Simulation summary

formula  space group  experimental value  functional  rigidity modulus [GPa]  elastic modulus [GPa]
Ba2Al7Si  P4mm  -  r²SCAN  41  98
Tl2TiTeO6  R3  -  r2SCAN+rVV10  25  62
Mg2TiO4  Ima2  -  r²SCAN  78.4  200
Ta2MoS6  P63/m  -  r2SCAN+rVV10  35  87
MgAg8Cd3In4  Pm-3m  -  r²SCAN  19  52
AgHf7O16  P1  -  r²SCAN  103  266
CuTa2Te4  C2/m  -  r²SCAN  27  71
AlB2-type NbB2  P6/mmm  Young's modulus = 539 GPa (powder)  r²SCAN  209  508
La2Al7  C2/m  -  r²SCAN  54  129
AgCuZnSiTe4  I-4  -  r2SCAN+rVV10  22  59
AgCuI2  I-42d  -  r²SCAN  9  25
Y2CuSi3  Fmmm  -  r²SCAN  78  188
orthorhombic CaTiO3  Pnma  shear modulus = 105.5 GPa (polycrystal, pulse-echo ultrasonics)  r2SCAN+U+rVV10  114  286
Mn5Rh2  C2/m  -  r²SCAN  79  196
Zn2NiTa2O8  C2/c  -  r2SCAN+U  58  156
Sr3Ni2Cu4P6  Immm  -  r2SCAN+rVV10  52  130
Sc3Se2S2  C2/m  -  GGA-PBEsol  47  114
Sr4Al2O6(O2)  P21/c  -  r²SCAN  34  90
SrTm2O4  Pnma  -  r2SCAN+rVV10  79  198
SrNi2(PO4)2  P-1  -  r2SCAN+U  48  121
GdYAl4  F-43m  -  r²SCAN  69  162
LaCrOS2  Pnma  -  r2SCAN+rVV10  55  140
Ti2NbC2  C2/c  -  GGA-PBEsol  129  317
CaNiAl4  Cmcm  -  r²SCAN  57  139